Ga<sub>2</sub>SiSe (I-42d)
functional: HSE06 hybrid DFT
calculated least direct gap: 1.92 eV
calculated band gap with spin-orbit coupling: 1.69 eV

K<sub>2</sub>MgZnF<sub>6</sub> (Fm-3m)
functional: HSE06 hybrid DFT
calculated least direct gap: 8.35 eV

TiGeO<sub>4</sub> (Cmcm)
functional: HSE06 hybrid DFT
calculated least direct gap: 3.36 eV

Na<sub>3</sub>InO<sub>3</sub> (P-1)
functional: HSE06 hybrid DFT
calculated least direct gap: 3.05 eV
calculated band gap with spin-orbit coupling: 3.05 eV

scheelite-type barium molybdate
functional: r2SCANh
calculated least direct gap: 5.44 eV
density: 4.93 g/cm³
energy above competing phases: -119 meV/atom
experimental value: optical gap 4.3 eV (scheelite, powder, solid-state synthesis at 900 C, crystallite size 154 nm, UV-Vis absorption), density 4.975 g/cm³ (298 K)

ZrWO<sub>4</sub> (P-1)
functional: HSE06 hybrid DFT
calculated least direct gap: 1.88 eV
calculated band gap with spin-orbit coupling: 1.56 eV

Mg2Te3O8 (C2/c)
functional: HSE06 hybrid DFT
calculated least direct gap: 4.89 eV

VRhAs (Pnma)
functional: r2SCAN meta-GGA
calculated least direct gap: 0.12 eV

In<sub>8</sub>Se<sub>12</sub>S<sub>3</sub> (C2/c)
functional: HSE06 hybrid DFT
calculated least direct gap: 2.23 eV
calculated band gap with spin-orbit coupling: 2.16 eV

orthorhombic antimony selenide
functional: HSE06 hybrid DFT
calculated least direct gap: 1.45 eV
calculated band gap with spin-orbit coupling: 1.32 eV
experimental value: smallest direct gap 1.22 eV, band gap 1.2 eV (300 K)

Mg<sub>3</sub>Hg<sub>2</sub>Se<sub>5</sub> (C2)
functional: HSE06 hybrid DFT
calculated least direct gap: 1.99 eV

boron subarsenide (R-3m)
functional: HSE06 hybrid DFT
calculated least direct gap: 3.58 eV
experimental value: B6As (R-3m): smallest direct gap 3.46 eV (film, room-temperature spectroscopic ellipsometry)